According to PBEsol, Co₂MoTi [Cmmm, orthorhombic] has a volume of 12.5 Å³ per atom.

According to GFN1-xTB (tight binding), WNbS₂Se₂ [P6̄m2, hexagonal] has a volume of 17.4 Å³ per atom.

According to rev-vdW-DF2, rutile (titanium dioxide) has a volume of 10.5 Å³ per atom. In the lab, it shows a volume of 10.38 Å³/atom (diffraction).

At the RPBE level, D03 GaFe₃ shows a volume of 12.5 Å³ per atom. In the lab, GaFe3 (Pm-3m) shows a volume of 12.67 Å³/atom (diffraction).

At the MACE-MPA-0 (machine-learned potential) level, ordered Al₀.₇₅Ga₁.₂₅O₃ [P1, triclinic] shows a volume of 9.2 Å³ per atom.

At the PBE level, In₃CoSm [P4/mmm, tetragonal] shows a volume of 21.9 Å³ per atom.

According to revPBE, VNb₂Si₆ [C222, orthorhombic] has a volume of 14.3 Å³ per atom.

According to PBE+D3(BJ), sulfur [P3₁21, trigonal] ((112̄0)-plane biaxial strain: +1.6%) has a volume of 24.2 Å³ per atom. As measured, unstrained S (Fddd) has a volume of 25.76 Å³/atom (298 K, diffraction).

At the PBE+U level, CrK₃O₃ [I4̄3m, cubic] shows a volume of 22.5 Å³ per atom.

At the PBEsol level, ordered Ge₀.₃₇₅Si₀.₆₂₅ [Cmm2, orthorhombic] (+1.6% [010] uniaxial strain) shows a volume of 21.3 Å³ per atom.

At the SevenNet-0 (machine-learned potential) level, zinc-blende boron arsenide shows a volume of 14.0 Å³ per atom. Measurements on it find a volume of 13.63 Å³/atom (diffraction).

At the PBE level, rock-salt calcium sulfide shows a volume of 23.4 Å³ per atom. In experiments on it, the volume is 23.03 Å³/atom (diffraction).